Computed values

When RbSn2PCl6 in P4/mmm, tetragonal is calculated with GGA-PBEsol, the electronic DOS in a window of about ±0.2 eV centered on the Fermi energy is 1.425 states/eV per atom.
We ran r²SCAN on Se in C2/m, monoclinic (at p = 1.5 GPa) (remark: doubtful) and found that its electronic DOS in a window of about ±0.2 eV centered on the Fermi energy is 0.113 states/eV per atom.
When Ga2Pb in Fd-3m, cubic (in the Au2Pb lattice) is calculated with GGA-PBE, the electronic DOS in a window of about ±0.2 eV centered on the Fermi energy is 0.436 states/eV per atom.
When Cr3MoN2 in Imm2 is calculated with LDA, the electronic DOS in a window of about ±0.2 eV centered on the Fermi energy is 0.728 states/eV per atom.
We ran GGA-PBEsol on CoPt in Pm-3m, cubic and found that its electronic DOS in a window of about ±0.2 eV centered on the Fermi energy is 1.697 states/eV per atom, its Fermi-surface average of vF is 2.339 10⁵ m/s, its DOS spin polarization near EF is -86.09 % and its highest spin moment of any atom is 1.945 μ_B. Experiment gives CoPt (P4/mmm) an ordered moment of 1.7 μB (for Co, on a powder).
We ran GGA-PBE on Nb4W3Mo in Pm, monoclinic (-4.5% equibiaxial strain in (001)) and found that its electronic DOS in a window of about ±0.2 eV centered on the Fermi energy is 0.572 states/eV per atom, its strain energy is 70.31 meV atom⁻¹ and its average in-plane stress (σxx + σyy)/2 (tensile > 0) is -15.85 GPa.
When InBSb2 in R3m, rhombohedral is calculated with r²SCAN, the electronic DOS in a window of about ±0.2 eV centered on the Fermi energy is 0.178 states/eV per atom and the Fermi-surface average of vF is 4.408 10⁵ m/s.
When NbZr2O6 in P-3m1 is calculated with GGA-PBEsol, the electronic DOS in a window of about ±0.2 eV centered on the Fermi energy is 0.705 states/eV per atom, the Voigt–Reuss–Hill shear modulus is 96.85 GPa, the Hill-averaged Young's modulus is 258.7 GPa, the second-order elastic constant C11 is 390.7 GPa, the second-order elastic constant C12 is 178.4 GPa and the second-order elastic constant C13 is 222.2 GPa.
When GeIn2S2Te2 in I-4m2, tetragonal (in the GeAs2S2Te2 lattice) is calculated with r²SCAN, the electronic DOS in a window of about ±0.2 eV centered on the Fermi energy is 0.258 states/eV per atom.
When CuNi2O3 in P-3m1, trigonal is calculated with GGA-PBE, the electronic DOS in a window of about ±0.2 eV centered on the Fermi energy is 0.433 states/eV per atom and the highest spin moment of any atom is 1.318 μ_B.
When AuSbPBr in P3m1, trigonal is calculated with r2SCAN+D4, the electronic DOS in a window of about ±0.2 eV centered on the Fermi energy is 0.349 states/eV per atom.
When Sc6GaAlC2 in P4/mmm, tetragonal is calculated with PW91 (remark: doubtful), the electronic DOS in a window of about ±0.2 eV centered on the Fermi energy is 0.182 states/eV per atom.
We ran GGA-PBEsol on CoPd in P-6m2, hexagonal and found that its electronic DOS in a window of about ±0.2 eV centered on the Fermi energy is 1.000 states/eV per atom, its Fermi-surface average of vF is 3.433 10⁵ m/s, its DOS spin polarization near EF is -72.86 % and its highest spin moment of any atom is 1.926 μ_B. Measurements on Co0.5Pd0.5 (alloy, Fm-3m) find an ordered moment of 1.97 μB (for Co, magnetic diffuse neutron scattering).
When TiZrTe4 in P2/m, monoclinic is calculated with SCAN, the electronic DOS in a window of about ±0.2 eV centered on the Fermi energy is 0.321 states/eV per atom.
When IrCuAl6 in P-6m2 is calculated with optB88-vdW, the electronic DOS in a window of about ±0.2 eV centered on the Fermi energy is 0.338 states/eV per atom.
When TiPt2CoSi4 in Pm, monoclinic is calculated with WC, the electronic DOS in a window of about ±0.2 eV centered on the Fermi energy is 0.392 states/eV per atom.